First-principles data

laitakarite (Bi4Se3) [R-3m], -2.4% uniaxial strain along [0001] by HSE06+D3(BJ) → V/N 28.4 Å3/atom [experiment: unstrained Bi4Se3 (R-3m): volume = 30.08 Å³/atom (diffraction)]